Simulation summary

VHfN2 (space group R3m) by rVV10 => cell volume per atom 13 Å^3/atom
ordered Zr0.25Ti0.75N (space group Pm-3m) by PET-OMAD-S (machine-learned potential) => cell volume per atom 10 Å^3/atom
defect chalcopyrite Al2HgS4 by DFT-PBEsol => cell volume per atom 22 Å^3/atom; vs observed: volume = 22.07 Å³/atom (diffraction)
3C-carborundum (space group F-43m) by DFT-PBE => cell volume per atom 10 Å^3/atom; vs observed: volume = 10.35 Å³/atom (diffraction)
2H-CuInO2 (space group P63/mmc) by DFT-PBE => cell volume per atom 14 Å^3/atom; vs observed: CuInO2 (R-3m): volume = 13.60 Å³/atom (diffraction)
MgAl2O4 spinel (space group Fd-3m), -3% biaxial strain in the (001) plane by TPSS => cell volume per atom 9 Å^3/atom; vs observed: unstrained MgAl2O4 (Fd-3m): volume = 9.45 Å³/atom (diffraction)
zincite (zinc monoxide), biaxial ε_∥ = +1%, (0001) plane by PET-MAD-S 1.6 (machine-learned potential) => cell volume per atom 12 Å^3/atom; vs observed: unstrained ZnO (P63mc): volume = 11.80 Å³/atom (diffraction)
cubic indium monophosphide (space group F-43m), biaxial ε_∥ = -1%, (111) plane by DFT-PBEsol => cell volume per atom 25 Å^3/atom; vs observed: unstrained InP (F-43m): volume = 25.41 Å³/atom (diffraction)
rhombohedral elemental antimony, biaxial ε_∥ = +1%, (0001) plane by SevenNet-0 (machine-learned potential) => cell volume per atom 32 Å^3/atom; vs observed: unstrained Sb (R-3m): volume = 30.20 Å³/atom (diffraction)
ordered Zn0.75Cd0.25Se (space group Cm) by PET-OMAD-S (machine-learned potential) => cell volume per atom 24 Å^3/atom
ferroselite (iron diselenide), biaxial ε_∥ = -2.4%, (100) plane by WC => cell volume per atom 15 Å^3/atom; vs observed: unstrained FeSe2 (Pnnm): volume = 16.52 Å³/atom (198 K, diffraction)
ordered Ga0.5Al0.5N (space group P3m1) by DFT-r2SCAN => cell volume per atom 11 Å^3/atom
zinc-blende GaAs (space group F-43m), -4.5% biaxial strain in the (111) plane by DFT-PBE => cell volume per atom 22 Å^3/atom; vs observed: unstrained GaAs (F-43m): volume = 22.59 Å³/atom (diffraction)
rutile magnesium difluoride, external pressure of 6 GPa by DFT-PBEsol => cell volume per atom 10 Å^3/atom; vs observed: MgF2 (P42/mnm) at ambient pressure: volume = 10.87 Å³/atom (diffraction)
B2 RuAl (space group Pm-3m), -1% biaxial strain in the (001) plane by DFT-PBEsol => cell volume per atom 13 Å^3/atom; vs observed: unstrained RuAl (Pm-3m): volume = 13.39 Å³/atom (diffraction)
wurtzite AlN (space group P63mc), at 6 GPa by DFT-PBEsol => cell volume per atom 10 Å^3/atom; vs observed: AlN (P63mc) at ambient pressure: volume = 10.43 Å³/atom (diffraction)